Computed values

## GaHgZr (Cmmm)
r2SCAN results
bulk modulus: 100 GPa

## SrAg2SiS4 (I-42m)
HSE06 results
formation enthalpy: -0.99 eV per atom

## ThYTeBr5 (Pm)
rev-vdW-DF2 results
crystallographic density D_x: 5.88 g cm⁻³
signed distance to the hull of all other phases (positive above): 80 meV/atom

## double perovskite bismuth nickel manganese oxide (P2_1/c)
r2SCAN results
formation enthalpy: -1.49 eV per atom

## Co2MnH3 (Cmmm)
r2SCAN results
net magnetic moment μ: 1.01 μ_B/atom

## Hg2V3F12 (C2/m)
r²SCAN+U results
crystallographic density D_x: 2.99 g cm⁻³
signed distance to the hull of all other phases (positive above): 25 meV/atom

## CoMoP2 (P6_3/mmc)
r2SCAN results
modulus of rigidity: 129.2 GPa
Young modulus: 324 GPa

## AlGeTe (P-3m1)
r²SCAN+rVV10 results
formation enthalpy: -0.33 eV per atom

## Sr3Fe9O16 (Cm)
r2SCAN results
cell volume per atom: 12.9 Å³/atom

## tetragonal Pt2LaGe2
r2SCAN results
net magnetic moment μ: 0.00 μ_B/atom

## HfOsAs (Pnma)
r2SCAN results
cell volume per atom: 16.3 Å³/atom

## MnMgCs2F6 (P4/mmm), element: Mn
r²SCAN+U+V results
mean r2SCAN linear-response U: 4.66 eV
average intersite interaction V with the ligands from r2SCAN linear-response theory: 1.61 eV

## C15 Pt2La
PBE results
cell volume per atom: 20.3 Å³/atom
measured: volume 19.63 Å³/atom (diffraction)

## Hg6UTh (P4/mmm)
PBE results
maximum atomic magnetic moment μ_max: 2.78 Bohr magnetons
saturation magnetization: 0.00 T
abs((N_↑ − N_↓)/(N_↑ + N_↓)) at E_F: 0.0 %
energy advantage of parallel spin alignment over the best alternative arrangement: 0.0 meV per magnetic atom

## Ga4Ir4Ca (P4/mmm)
r2SCAN results
net magnetic moment μ: 0.00 μ_B/atom

## copper(II) hexafluorozirconate (P-1)
r2SCAN results
calculated E_g^dir: 0.98 eV

## BaCu2S2 (I4/mmm)
DD-r²SCANH with spin-orbit coupling results
energy by which the lowest direct gap exceeds the band gap with the DD-r2SCANH functional: 0.00 eV

## Nb3Bi (Pm-3n)
r2SCAN results
crystallographic density D_x: 10.56 g cm⁻³
atomization energy per atom: 5.44 eV per atom
electronic density of states at the Fermi level N(E_F): 0.31 per eV per atom

## CoNiBaO4 (R-3)
r²SCAN+U results
formation enthalpy: -1.64 eV per atom

## Fe2Co2Sr4O11 (Pmm2)
r2SCAN results
crystallographic density D_x: 5.51 g cm⁻³
signed distance to the hull of all other phases (positive above): 68 meV/atom
atomization energy per atom: 5.17 eV per atom

## Gd2RbAsS2 (P-3m1)
PBE results
formation enthalpy: -1.75 eV per atom

## AuMoTi2 (Fm-3m)
r2SCAN results
calculated E_gap: 0.00 eV

## cesium lead triiodide (Cmcm), compare: structure
BEEF-vdW against the same structure results
remark: relaxed again to a b axis 6% longer than its try's
E − E_ref in BEEF-vdW (ref: lower-energy structure in the trial report): 14 meV/atom

## InPd6Gd (Fm-3m)
r2SCAN results
formation enthalpy: -0.66 eV per atom